## orthorhombic Co₂C (No. 58), uniaxially strained by -2.25% along [100]
r²SCAN-L results
remark: doubtful: the average over energy may be far from the value at the Fermi level itself, and can even change the other way
near-Fermi-level density of states (DOS, window half-width ≈ 0.2 eV): 0.894 states/eV per atom

## Nd2CuO4 (I4/mmm), at 6 GPa
PBEsol+DMFT results
maximum dynamically screened moment of a d shell in the paramagnetic state: 0.172 Bohr magnetons
largest instantaneous d-electron local moment: 0.766 Bohr magnetons
quasiparticle mass enhancement: 1.679

## trigonal Ba₃Sr₂Nb₄O₁₅ (No. 156)
MS2 results
computed E_gap: 3.09 eV

## rhombohedral IrCo₂PdGa₄ (No. 166)
r²SCAN results
formation energy from the elements: -0.34 eV atom⁻¹

## Sn4GeTe5 (I4/mmm), +3% uniaxial strain along [001]
r²SCAN results
strain energy: 9.100 meV atom⁻¹
tension-positive uniaxial stress: 2.807 GPa

## orthorhombic ordered Ti₃Te₀.₅S₀.₅ (No. 38), Amm2 atomic arrangement with 67% mixed pairs
GGA-PBEsol results
formation energy from the elements: -0.62 eV atom⁻¹

## cubic Hf₄BO₃ (No. 221), with the lattice vectors of Hf₄BN₃
LDA (VWN) results
near-Fermi-level density of states (DOS, window half-width ≈ 0.2 eV): 0.434 states/eV per atom

## Au2CdSnS4 (I-42m)
TPSS results
remark: doubtful: it includes the strain energy of another functional's geometry
formation energy from the elements: -0.12 eV atom⁻¹

## hexagonal CaRh₃Ge₂ (No. 191)
WC results
remark: doubtful
near-Fermi-level density of states (DOS, window half-width ≈ 0.2 eV): 0.326 states/eV per atom

## trigonal AgLi₂AcBi₂ (No. 164)
HSE results
computed E_gap: 0.54 eV

## MgCl₂, ultrathin sheet, biaxial strain ε∥ = -0.5%
HSE results
VBM depth below vacuum: 9.21 eV

## triclinic Ru₂P₂SeS (No. 2), P1̄ atomic arrangement with 57% mixed pairs
OFR2 results
computed E_gap: 0.49 eV

## hexagonal CoCuBi₃ (No. 186)
r²SCAN results
formation energy from the elements: 0.30 eV atom⁻¹

## trigonal Nb₃Si₅C₈ (No. 156)
PET-OMAD-S (machine-learned potential) results
Hill-averaged shear modulus GH: 69.00 GPa
Hill-averaged Young's modulus: 185.4 GPa
elastic stiffness constant C11: 345.0 GPa
elastic stiffness constant C12: 102.3 GPa
elastic stiffness constant C13: 125.2 GPa
elastic stiffness constant C33: 389.5 GPa

## Ti5NbFe6 (Immm)
r²SCAN results
net magnetic moment μ: 0.09 μ_B/atom

## triclinic C₁₁H₂₄Cl₆Al₂Te₂ (No. 2)
rVV10 results
remark: without LO-TO splitting
maximum zone-center phonon frequency (no LO-TO splitting): 3060 1/cm

## hexagonal TiSe₂ (No. 186)
rev-vdW-DF2 results
average volume per atom: 21.9 Å^3/atom
lab value: TiSe2 (P-3m1): volume 21.80 Å³/atom (diffraction)

## Tl2O6BrCl (R3m)
GGA-PBEsol results
elastic stiffness constant C33: 16.97 GPa
elastic stiffness constant C44: 10.08 GPa
Poisson's ratio (Voigt–Reuss–Hill average): 0.278
polycrystalline longitudinal sound velocity: 2.325 km s⁻¹
polycrystalline transverse sound velocity: 1.290 km s⁻¹
θD^el: 165.1 K

## rhombohedral Mn₃Fe₂Pd₂ (No. 160), with the lattice vectors of Mn₃Fe₂Co₂
r²SCAN+rVV10 results
near-Fermi-level density of states (DOS, window half-width ≈ 0.2 eV): 1.278 states/eV per atom

## trigonal HgZn₅S₅Se (No. 156)
r²SCAN results
Hill-averaged shear modulus GH: 29.68 GPa
Hill-averaged Young's modulus: 78.24 GPa
elastic stiffness constant C11: 110.1 GPa
elastic stiffness constant C12: 52.92 GPa
elastic stiffness constant C13: 44.19 GPa

## triclinic C₁₆H₁₂N₂O₈PtS₄ (No. 2), at 2 GPa
HSE06+D3(BJ) results
remark: doubtful: the cell isn't fully relaxed
computed minimum direct band gap: 2.141 eV

## WSnSeS₃, ultrathin sheet
r²SCAN+rVV10 results
remark: doubtful
E_vac − EF: 5.64 eV

## tetragonal ScTi₄Al₅ (No. 123)
PET-OMat-S (machine-learned potential) results
B0: 102 GPa

## tetragonal Hf₅Cd₃ (No. 123)
rSCAN results
near-Fermi-level density of states (DOS, window half-width ≈ 0.2 eV): 0.612 states/eV per atom